Calculated properties

PBEsol, with HSE06's band energies predicts that barium oxide (BaO) [P6$_{3}$/mmc] (carriers: electrons) has a percentage of n-type resistivity due to acoustic-phonon scattering, rounded to the nearest 5% of 0.00 % and a conduction-band density-of-states mass from the HSE06 band structure of 0.42 m0.
r²SCAN+rVV10 predicts that NiAs-type PtBi [P63/mmc] has a mean atomic volume of 22.8 Å^3/atom. As measured, it has a volume of 22.13 Å³/atom (diffraction).
rev-vdW-DF2 predicts that LiWN$_{2}$ [P6$_{3}$/mmc] has a ρ$_{calc}$ of 9.46 g/cm³, a ΔE vs. competing phases of 101 meV/atom and a total density of states (TDOS) at E$_{F}$ of 0.68 per eV per atom.
r2SCAN gives silicon ditelluride (SiTe$_{2}$) [I$\bar{4}$2d] a ρ$_{calc}$ of 4.53 g/cm³, a ΔE vs. competing phases of 7 meV/atom and a cohesive energy of the solid of 3.17 eV/atom. In experiments on SiTe2 (CdI2 type, P-3m1), the density is 4.39 g/cm³ (pycnometry).
r2SCAN predicts that NaCl-type thorium monoselenide has an E$_{f}$ of -1.72 eV/atom.
r2SCAN gives NdTiNbO$_{6}$ [P3] (remark: 4f levels left out) a calculated min. direct gap of 4.00 eV and a calculated E$_{g}$ (with SOC) of 3.99 eV.
r2SCAN predicts that Cu$_{7}$Ge$_{2}$ [P$\bar{6}$2m] (element: Cu) has a mean screening shift of the Cu 2p3/2 core level of 0.10 eV.
r²SCAN+D4 gives the (010) surface of germanium difluoride (GeF$_{2}$) [P2$_{1}$2$_{1}$2$_{1}$] a γ$_{surf}$ of 0.21 J/m^2.
r²SCAN+U gives FeRhO$_{3}$ [C2/m] a shear modulus G of 53 GPa and an elastic modulus of 144 GPa.
HSE06 gives Al5Nb3O12 [P-3c1] a calculated min. direct gap of 2.67 eV and a calculated E$_{g}$ (with SOC) of 2.57 eV.
r²SCAN+rVV10 predicts that Zn$_{2}$InOF$_{5}$ [Cmmm] has a ρ$_{calc}$ of 5.43 g/cm³, a ΔE vs. competing phases of 43 meV/atom and a cohesive energy of the solid of 3.97 eV/atom.
PBEsol gives Mo2Si [P6222] a magnetic moment of 0.00 Bohr magnetons per atom.
r²SCAN+D4 gives the (01$\bar{1}$3) surface of hexagonal Sb$_{2}$Te a γ$_{surf}$ of 0.43 J/m^2.
the Boltzmann equation for a metal (r²SCAN, scaled by Ziman's formula, with PBEsol's spin-orbit correction) predicts that Mg$_{4}$PtCu [I422] (spin-orbit: if heavy) has a Ziman resistivity ρ$_{e}$-ph at T = 77 K (r²SCAN plus SOC correction, if any) of 1.33 μΩ cm.
r²SCAN+rVV10 predicts that the (010) surface of Al3AsSe2S [Cm] has a γ$_{surf}$ of 0.72 J/m^2.
r²SCAN0 gives La2W3O12 [Pbcn] a mean atomic volume of 23.8 Å^3/atom.